Q: What does r2SCAN, averaged at 300 K, over all directions give for NiAs-type BaO?
A: The mean hole effective mass mh* is 1.67 m_0.

Q: What does G₀W₀@r2SCAN, before the exciton give for Se3O4 (P3_121, no. 152)?
A: The calculated fundamental gap from G0W0 without electron–hole interaction is 2.95 eV.

Task: estimate the r2SCAN result for TbNi4In (F-43m, no. 216).
Answer: D_calc 9.91 g/cm^3, E_compound − E_competing phases -19 meV/atom and DOS at the Fermi level 0.69 per eV per atom

Task: estimate the HSE06+D3 result for BaSrZnGaPO3 (P4/nmm, no. 129).
Answer: calculated smallest direct gap 1.80 eV, calculated band gap in the presence of spin-orbit coupling 1.77 eV, D_calc 5.95 g/cm^3 and E_compound − E_competing phases 117 meV/atom

Task: estimate the HSE06 result for ThMgPN (P4/nmm).
Answer: calculated smallest direct gap 2.05 eV, calculated band gap in the presence of spin-orbit coupling 1.78 eV, D_calc 6.53 g/cm^3 and E_compound − E_competing phases -30 meV/atom

Q: What does r2SCAN+U give for YBi2O4Cl (P4/mmm)?
A: The calculated band gap is 1.87 eV.
When YBi2O4Cl (P4/mmm) is measured, the optical gap is 2.5 eV (from a Tauc plot that assumes an indirect gap, at an unstated temperature, by diffuse reflectance, on a powder).

Q: What does a learned potential, on slabs that it relaxed and DFT didn't give for beta-Ba2TiO4?
A: The mean surface energy γ of the equilibrium morphology (slabs relaxed by ML force field, not by DFT) is 0.82 J m⁻², the area fraction of the dominant facet family in the Wulff shape (MLIP-relaxed slabs, no DFT relaxation) is 18 %, the Wulff shape flatness (MLIP-relaxed slabs, no DFT relaxation) is 1.01, the Wulff shape elongation (MLIP-relaxed slabs, no DFT relaxation) is 1.04 and the equilibrium morphology sphericity (slabs optimised by ML potential, not by DFT) is 0.96.

Task: estimate the r2SCAN result for Ba4SnGe (P21/m).
Answer: volume 41.8 Å³ per atom

Q: What does the study of a defect (r2SCAN, against HSE06's band edges, with one trapped carrier's self-interaction removed) give for Na incorporated on the Ca sublattice (Na_Ca) in perovskite CaSnO3?
A: The defect formation energy at mid-gap under the most favorable growth conditions is 0.85 eV.

Task: estimate the HSE06+D3 result for PbIBr (Pca2_1, no. 29).
Answer: calculated smallest direct gap 3.25 eV and D_calc 6.66 g/cm^3

Task: estimate the HSEsol result for BaCd18Zn17Se36 (I-42m).
Answer: magnetization M 0.00 μB per atom

Q: What does r2SCAN give for KHf2N3 (P-3m1)?
A: The volume is 13.8 Å³ per atom.

Q: What does r2SCAN+rVV10 give for the (001) HfOSe surface (P4/nmm, no. 129)?
A: The surface energy per unit area is 0.27 J m⁻².

Task: estimate the r2SCAN result for the (01-14) surface of Y6PtTe5 (P-3m1).
Answer: adsorption energy of the undissociated H2 molecule with the r²SCAN meta-GGA -0.16 eV

Q: What does r2SCAN give for the (100) Cu2Au2O3 surface (I4_1/amd, no. 141)?
A: The workfunction is 5.45 eV.

Q: What does r2SCAN give for B1 MgS?
A: The D_calc is 2.66 g/cm^3, the E_compound − E_competing phases is -842 meV/atom and the cohesive energy is 4.01 eV/atom.
Experiment gives MgS (Fm-3m) a density of 2.68 g/cm³ (cubic, theoretical density) and a cohesive energy of 739 kJ/mol (heats of formation).